r2SCAN meta-GGA run on BaCo₂Ge₂O₈ (P1, #1) finished: net magnetic moment μ = 0.61 Bohr magnetons per atom
r2SCAN meta-GGA run on CaFeCO₄ (Cccm, #66) finished: net magnetic moment μ = 0.00 Bohr magnetons per atom
DFT (PBE) run on LuNiAu₁₂ (Fm-3c, #226) finished: net magnetic moment μ = 0.00 Bohr magnetons per atom
DFT-LDA run on Na₂VAlO₄ (C2/m, #12), moments aligned ferromagnetically finished: net magnetic moment μ = 0.25 Bohr magnetons per atom
rVV10 run on Mn2SSe (P4mm) finished: net magnetic moment μ = 0.00 Bohr magnetons per atom
DFT (PBEsol) run on neodymium orthoferrite (Pm-3m, #221), external pressure of 15 GPa (remark: not the ground state) finished: net magnetic moment μ = 1.15 Bohr magnetons per atom
DFT-LDA run on Co₂Pt₂PdNi (C2/m, #12) finished: net magnetic moment μ = 0.94 Bohr magnetons per atom
PBE+D3(BJ) run on Ba₂CuS₃ (P-6, #174), using the Ba₂CuSe₃ cell parameters finished: net magnetic moment μ = 0.17 Bohr magnetons per atom
DFT (PBEsol) run on FeCoB (Fmmm) finished: net magnetic moment μ = 0.97 Bohr magnetons per atom
r2SCAN meta-GGA run on ScMnCo (Imma), +2.25% shear strain between [010] and [001] (remark: not the ground state) finished: net magnetic moment μ = 0.82 Bohr magnetons per atom
DFT (PBEsol) run on AgCrP2Se6, sheet, +2.4% uniaxial strain in its plane, at right angles to a shortest lattice vector finished: net magnetic moment μ = 0.30 Bohr magnetons per atom
WC run on L12 AlNi₃ finished: net magnetic moment μ = 0.14 Bohr magnetons per atom [experiment: saturation moment per atom 0.0563 μB (magnetization measurement)]
r2SCAN+rVV10 run on LiFeH4 (Cmmm) finished: net magnetic moment μ = 0.31 Bohr magnetons per atom
r2SCAN meta-GGA run on K₄Mn₃ZnF₁₂ (Im-3m, #229) finished: net magnetic moment μ = 0.25 Bohr magnetons per atom
DFT (PBEsol) run on Mg2MnSe3 (C2/m), -1% biaxial strain in the (100) plane finished: net magnetic moment μ = 0.00 Bohr magnetons per atom
DFT (PBE) run on FeCu3Co4Mn4Ni4 (I4mm) finished: net magnetic moment μ = 1.31 Bohr magnetons per atom
LAK run on LiVO2 (P4/mmm) (remark: not the ground state) finished: net magnetic moment μ = 0.50 Bohr magnetons per atom
WC run on CoAg (P-6m2, #187) finished: net magnetic moment μ = 0.85 Bohr magnetons per atom
MS2 run on NiMn₂SnO₆ (R3, #146) finished: net magnetic moment μ = 0.60 Bohr magnetons per atom
DFT-LDA run on Cs₂MnSe₂ (Ibam, #72) finished: net magnetic moment μ = 1.00 Bohr magnetons per atom
r2SCAN meta-GGA run on Bi₂RuFeO₆ (R3, #146), (0001) plane strained biaxially by +2.4% (remark: not the ground state) finished: net magnetic moment μ = 0.49 Bohr magnetons per atom
DFT-LDA run on Ba2FeCoO6 (Fm-3m) finished: net magnetic moment μ = 0.60 Bohr magnetons per atom
DFT (PBE) run on hexagonal MnNiGe (P63/mmc) finished: net magnetic moment μ = 0.99 Bohr magnetons per atom
DFT (PBEsol) run on chromium antimony trisulfide, sheet, both in-plane lattice constants changed by +2.4% finished: net magnetic moment μ = 0.60 Bohr magnetons per atom
DFT-LDA run on HfReS₂Se₂ (P-6m2, #187), using the MoReS₂Se₂ cell parameters finished: net magnetic moment μ = 0.00 Bohr magnetons per atom
DFT-LDA run on CuV₂S₄ (Fd-3m, #227), external pressure of 4.5 GPa finished: net magnetic moment μ = 0.00 Bohr magnetons per atom
vdW-DF run on CoFe (Cmmm, #65), uniaxial strain ε = -0.5% along [001] finished: net magnetic moment μ = 2.13 Bohr magnetons per atom [experiment: unstrained CoFe (CsCl type (B2), Pm-3m): saturation moment per atom 2.35 μB (atomically ordered)]
DFT (PBE) run on NbTi₃O₈ (C2/m, #12) finished: net magnetic moment μ = 0.04 Bohr magnetons per atom
RPBE run on LaMnSi₂ (Cmcm, #63), (100) plane strained biaxially by +2.4% finished: net magnetic moment μ = 0.48 Bohr magnetons per atom [experiment: LaMnSi2 (Cmcm): net moment 0.45 μB/atom (extrapolated to infinite field, at 4.2 K, by magnetic measurements, on a polycrystal)]
DFT (PBE) run on Co2PtNi (P4/mmm) finished: net magnetic moment μ = 1.17 Bohr magnetons per atom
PBE+U run on EuIr2Pb2 (P4/nmm) finished: net magnetic moment μ = 1.42 Bohr magnetons per atom
DFT (PBEsol) run on NiAgPt2 (R-3m) finished: net magnetic moment μ = 0.26 Bohr magnetons per atom